Calculated properties

According to DFT (PBEsol), Ti2V2Mn2FeCo (space group P4mm) (+2% uniaxial strain along [001]) has a DOS near EF (about ±0.2 eV) of 0.636 states/eV per atom, a spin polarization around the Fermi energy of 29.53 %, a largest atomic spin magnetic moment of 0.578 μB, a strain energy per atom of 4.465 meV atom⁻¹ and an applied uniaxial stress (σ > 0 for tension) of 6.118 GPa.

According to DFT (PBEsol), copper dialuminide (space group Cmcm) has a mass density of 4.554 g/cc, an average nearest-neighbor distance ⟨dNN⟩ of 2.671 Å, a lattice parameter a of 3.778 Å, a lattice parameter b of 11.67 Å, a cell length c of 3.889 Å and a mean distance d_avg of the 12 nearest atoms from the Cu site of 2.718 Å. In experiments on CuAl2 (θ, I4/mcm), the density is 4.36 g/cm³.

At the r2SCAN meta-GGA level, Nb3AlC2 (space group P63/mmc) (+1% biaxial strain in the (0001) plane) shows a computed E_gap of 0.00 eV.

At the r2SCAN meta-GGA level, Ga3SbN4 (space group P-43m) shows a DOS near EF (about ±0.2 eV) of 0.232 states/eV per atom.

According to DFT (PBEsol), Sn3SiGe5C9 (space group P31m) (-2% biaxial strain in the (0001) plane) has a mean atomic volume of 12.6 Å³/atom.

At the DFT (PBEsol) level, InSe (space group Pnnm) shows a Voigt–Reuss–Hill shear modulus of 19.13 GPa, a Hill-averaged Young's modulus of 47.92 GPa, a νH of 0.252, an isotropic aggregate VP of 3.026 km/s and a transverse acoustic velocity vT in polycrystalline form of 1.742 km/s.

According to DFT (PBEsol), AlBNP (space group R3m) has a ΔEf of -0.38 eV/atom.

At the rev-vdW-DF2 level, SnSb2Te4 (space group R-3m) (remark: doubtful: the gap is so narrow that the bands may be crossed or inverted) shows a computed E_gap of 0.09 eV.

At the DFT (PBEsol) level, GeC3O8 (space group C2) (+3% uniaxial strain along [100]) shows a computed E_gap of 4.18 eV.

At the EAM (force field) level, Fe3PtPd4Ni4 (space group Pmm2) (+2.25% shear strain between [100] and [010]) shows a strain energy per atom of 1.474 meV atom⁻¹ and a σ_shear of 1.657 GPa.

According to revPBE, PtNiAlAs (space group Pmn21) has a computed E_gap of 0.00 eV.

At the DFT (PBE) level, ordered HgTe0.75S0.25 (space group Cmmm) shows a ΔEf of 0.15 eV/atom.

According to DFT (PBEsol), Ag2SrTa2Te7 (space group I4/mmm) has a mean atomic volume of 29.3 Å³/atom.

According to PET-OMAD-S (machine-learned potential), InAl5N3As3 (space group P3m1) (remark: without LO-TO splitting) has a maximum zone-center phonon frequency (no LO-TO splitting) of 673 cm-1.

According to r2SCAN meta-GGA, YSc4GaN6 (space group C2) (on the lattice of YSc4InN6) has an orientationally averaged effective hole mass (harmonic average) of 0.411 m_0.

According to DFT (PBEsol), PtAl3 (space group C2/m) has a mean distance d_avg of the 12 nearest atoms from the Pt site of 2.784 Å.

According to r2SCAN meta-GGA, TiSn2S3Se3 (space group P3m1) (remark: doubtful: it includes the strain energy of another functional's geometry) has a ΔEf of -0.74 eV/atom.

At the PBE0@PBE level, rock-salt cesium bromide (space group Fm-3m) shows a computed E_gap of 6.34 eV. Measurements on CsBr (Pm-3m) find a band gap of 7.3 eV.

At the DFT-LDA level, Ga5AlP6 (space group R3) shows a computed E_gap of 1.24 eV.

At the r2SCAN meta-GGA level, WMoP3N (space group Cm) shows a DOS near EF (about ±0.2 eV) of 0.166 states/eV per atom.

According to PBE+D3(BJ), CuInO2 (space group P4mm) has a mean atomic volume of 12.2 Å³/atom. Experimentally, CuInO2 (R-3m) has a volume of 13.60 Å³/atom (diffraction).

According to DFT-LDA, ordered Sn0.5Si1.5C3 (space group R3m) (on the lattice of GeSi3C6) has a DOS near EF (about ±0.2 eV) of 0.241 states/eV per atom.

According to DFT (PBEsol), BaNi2GeAs (space group C2/m) (C2/m order with 56% unlike pairs) has a mass density of 6.840 g/cc, an average nearest-neighbor distance ⟨dNN⟩ of 2.504 Å, a lattice parameter a of 12.00 Å, a lattice parameter b of 4.155 Å, a cell length c of 8.490 Å and a conventional unit cell angle β of 112.7 degrees.

At the r2SCAN meta-GGA level, zirconium nitride (space group P63/mmc) (+1.5% biaxial strain in the (0001) plane) shows a DOS near EF (about ±0.2 eV) of 0.244 states/eV per atom.